Simulation summary

MgGeN2 (space group I-42d, #122), -3.6% (110) biaxial strain
functional: DFT (LDA)
average volume per atom: 11.0 Å³ per atom

W3MoS5Se3 (space group P3m1)
functional: rVV10
average volume per atom: 19.6 Å³ per atom

Cu2SiTe3 (space group Imm2, #44)
functional: HISS
average volume per atom: 26.0 Å³ per atom

Cu3AsSe4 (space group P-43m, #215), at a pressure of 1.5 GPa
functional: vdW-DF3-opt2
average volume per atom: 21.2 Å³ per atom

ZrNbAl6 (space group Cmmm, #65)
functional: MACE-MPA-0 (machine-learned potential)
average volume per atom: 16.2 Å³ per atom

BaNi3 (space group R-3m, #166), -1% [0001] uniaxial strain
functional: r2SCAN+rVV10
average volume per atom: 18.7 Å³ per atom

SrZn2Cl4F2 (space group C2/m, #12)
functional: SevenNet-0+D3(BJ) (machine-learned potential)
average volume per atom: 21.4 Å³ per atom

ordered VNiGe0.5Si0.5 (space group P4mm, #99)
functional: DFT (r2SCAN)
average volume per atom: 12.5 Å³ per atom

CsYHgBr6 (space group P312), at 1 GPa
functional: DFT (r2SCAN)
average volume per atom: 37.7 Å³ per atom

face-centered cubic Ir, -2.25% [111] uniaxial strain
functional: DFT (PBEsol)
average volume per atom: 13.9 Å³ per atom
observed: unstrained Ir (Fm-3m): volume 14.15 Å³/atom (diffraction)

Na2SnTeO6 (space group R3, #146)
functional: SevenNet-l3i5 (machine-learned potential)
average volume per atom: 13.8 Å³ per atom
observed: Na2SnTeO6 (P21/c): volume 11.35 Å³/atom (diffraction)

SrSnSe2 (space group Cm, #8)
functional: DFT (r2SCAN)
average volume per atom: 30.0 Å³ per atom

ordered Sr2AsCl0.5Br0.5 (space group P2/m, #10), +1% (100) biaxial strain
functional: DFT (PBEsol)
average volume per atom: 31.4 Å³ per atom

Ta2VFeCo2 (space group C2/m, #12)
functional: MACE-MPA-0 (machine-learned potential)
average volume per atom: 13.4 Å³ per atom

ordered AlP0.5As0.5 (space group Pmc2_1, #26), +1% [100] uniaxial strain
functional: DFT (r2SCAN)
average volume per atom: 21.8 Å³ per atom

Nb2O5 (space group C2/m, #12), +2% [001] uniaxial strain
functional: DFT (r2SCAN)
average volume per atom: 17.6 Å³ per atom
observed: unstrained Nb2O5 (C2/m): volume 14.64 Å³/atom (diffraction)